As1 Ga1 In5 N5 (space group P3m1, no. 156) by vdW-DF2 => average volume per atom 18.4 Å^3/atom
Nb1 S6 W2 (space group Cm, no. 8) by r²SCAN+rVV10 => average volume per atom 18.4 Å^3/atom
CuCo2Sn2 (space group Pmma) by WC => theoretical VBM–CBM gap 0.00 eV
Ni2SiO4 spinel, 5 GPa by GGA-PBEsol => average volume per atom 9.0 Å^3/atom [lab value: Ni2SiO4 (Fd-3m) at ambient pressure: volume 9.30 Å³/atom (293 K, diffraction)]